First-principles data

crystal & symmetry & case & method & remark & result & experiment \\
\hline
SnGeS4 & - & sheet, -2% uniaxial strain in its plane, at right angles to a shortest lattice vector & DFT (PBE) & - & transverse in-plane strain ε$_{trans}$ 0.581 % & - \\
ZrMn$_2$GeO$_6$ & No. 146 & - & MACE-MPA-0 (machine-learned potential) & - & B$_0$ 168 GPa & - \\
NiCo$_5$Ti$_4$ & No. 123 & ε = +2.4% along [100], all other strain components zero & DFT (PBE) & doubtful: the run may have ended in a false, metastable or unconverged electronic or spin state & net spin moment 0.2 μ_B/atom & - \\
Ti3CN2 & C2/m & -3% biaxial strain in the (001) plane & PET-OMat-S (machine-learned potential) & - & atomic volume 9 Å³ per atom & - \\
ZnGaScO$_4$ & No. 160 & using the InGaZnO$_4$ cell parameters & DFT (PBE) & - & conduction-band effective mass 0.31 m₀ & - \\
W$_3$NbS$_8$ & No. 44 & - & GFN1-xTB (tight binding) & - & DOS near E$_F$ (about ±0.4 eV) 0.308 states/eV per atom & - \\
Al$_5$AgSe$_8$ & No. 216 & biaxially strained by -4.5% in the (001) plane, cell otherwise fixed & DFT (PBE) & - & ⟨d$_{NN}$⟩ 2.437 angstrom; shortest Se–X distance (X in the first shell) 2.425 angstrom; d$_{max}$ from Se to its first coordination shell 2.661 angstrom & - \\
RuHfBa$_2$O$_6$ & No. 123 & (001) biaxial strain, ε = -1.6% & DFT (PBEsol) & not the ground state; doubtful & elastic strain energy 9.400 meV per atom; mean in-plane stress σ$_∥$ (positive = tensile) -6.614 GPa & - \\
potassium tetrafluoropalladate(II) & No. 139 & (001) biaxial strain, ε = -3% & DFT (PBE) & - & atomic volume 17 Å³ per atom & - \\
Na$_6$S$_2$HCl & No. 5 & - & PBE+D4 & doubtful: it includes the strain energy of another functional's geometry & formation energy from the elements -0.9 eV/atom & - \\
Ga$_3$PAs$_2$ & No. 156 & - & AM05 & - & conduction-band effective mass 0.05 m₀ & - \\
barium monosulfide & No. 216 & - & HSE03 & - & calculated lowest direct bandgap 4.163 eV & BaS (phase not stated): smallest direct gap 3.94 eV (2 K, at X) \\
Cu2SnS3 & Cm & Imm2 order & SevenNet-l3i5 (machine-learned potential) & - & energy difference ΔE with respect to the Cc ordered configuration 0.414 meV per atom & - \\
FeNiC2O6 & R-3 & - & PET-OMat-S (machine-learned potential) & not the ground state & C$_{44}$ 42.94 GPa; Poisson's ratio ν$_H$ in the Hill approximation 0.291; aggregate compressional wave velocity V$_P$ 6.860 km s⁻¹; isotropic aggregate V$_S$ 3.723 km s⁻¹; Debye temperature derived from elastic moduli 578.8 K & - \\
molybdenum(IV) telluride & - & nanosheet & DFT (PBEsol) & - & conduction band minimum below the vacuum level 3.7 eV & - \\
Ge$_6$SiO$_8$ & No. 186 & - & MACE-MPA-0 (machine-learned potential) & without LO-TO splitting & highest Γ-point phonon frequency 816 cm-1 & - \\
Mo$_2$WNbS$_8$ & No. 156 & (0001) biaxial strain, ε = +2.25% & PBE+D3(BJ) & - & elastic strain energy 14.20 meV per atom; mean in-plane stress σ$_∥$ (positive = tensile) 5.740 GPa & - \\
aluminium trifluoride & No. 221 & - & DFT (PBE) & - & atomic volume 12 Å³ per atom & AlF3 (R-3c): volume 10.90 Å³/atom (diffraction) \\
ordered CuS$_{0.5}$Se$_{0.5}$ & No. 156 & - & DFT-LDA & - & DOS near E$_F$ (about ±0.4 eV) 0.330 states/eV per atom & - \\
ZrHfCN & No. 156 & uniaxial strain ∥ [1$\bar{1}$00]: -2.4% & DFT (r2SCAN) & - & atomic volume 12 Å³ per atom & - \\
Al$_3$Mo$_4$Sc$_2$C$_3$ & No. 63 & (001) biaxial strain, ε = +0.8% & SevenNet-0 (machine-learned potential) & - & elastic strain energy 1.134 meV per atom; mean in-plane stress σ$_∥$ (positive = tensile) 1.581 GPa & - \\
Ta2Nb2WC5 & R-3m & -2% biaxial strain in the (0001) plane & DFT (PBEsol) & doubtful: the k-mesh, or the interpolation on it, may be too coarse & DOS near E$_F$ (about ±0.2 eV) 0.345 states/eV per atom & - \\
gamma-TaNO & - & - & DFT (PBE) & doubtful & hole effective mass (harmonic mean over directions) 1.146 m₀ & - \\
Pb2ZrTiO6 & Amm2 & -1% uniaxial strain along [100] & DFT (PBEsol) & - & d$_{max}$ from Pb to its first coordination shell 2.968 angstrom; average transverse strain 0.466 % & - \\